[r2SCANh] strontium titanium nitride (SrTiN2) (P4/nmm): E_form = -1.63 eV per atom
[DFT-r2SCAN] Zr3GaC (Cmcm), interstitial Cl: interstitial chlorine binding energy = -0.96 eV, ΔV_rel(Cl_i) = 20.7 Å^3, Cl-induced change in net cell magnetic moment (one atom added) = 0.00 μB
[DFT-r2SCAN] niobium palladium phosphide (Nb5Pd4P4) (I4/m), (231) facet: work function = 4.44 eV
[r2SCAN+rVV10] InCuTeS (Cc): magnetic moment = 0.00 μB/atom
[r2SCAN+U] HfTiO4 (P2/c), no spin: E_form = -3.58 eV per atom [experiment: HfTiO4 (orthorhombic alpha-PbO2 type, disordered, Pbcn): formation enthalpy = -2034 kJ/mol (powder, 298 K, oxide-melt solution calorimetry with tabulated oxide enthalpies)]
[DFT-PBEsol] TaNb2B4 (Immm), (114) surface: surface energy σ = 3.23 J m-2
[DFT-r2SCAN] pyrochlore Hf2Gd2O7: E_form = -3.80 eV per atom
[DFT-r2SCAN] MnIr2 intermetallic (Cmcm): volume per atom = 13.8 Å^3/atom
[r2SCAN+rVV10] sodium aluminum oxide (NaAlO2) (Pna21): ρ = 2.80 g/cm3, energy relative to competing phases = -95 meV/atom, cohesion energy = 5.49 eV per atom [experiment: density = 2.754 g/cm³ (orthorhombic)]
[DFT-r2SCAN] Ni2Ga3 intermetallic (P-3m1): volume per atom = 13.6 Å^3/atom [experiment: volume = 13.89 Å³/atom (diffraction)]
[DFT-r2SCAN] hafnium zirconium nitride (Hf2Zr2N3) (C2/m): ρ = 10.19 g/cm3, energy relative to competing phases = 32 meV/atom, cohesion energy = 7.21 eV per atom, Fermi-level density of states = 0.35 per eV per atom
[PET-MAD] hafnium cobalt silicide (HfCo3Si2) (C2/m), (11-3) facet: MLIP molecular adsorption energy of H2O (MLIP-relaxed structures) = -1.10 eV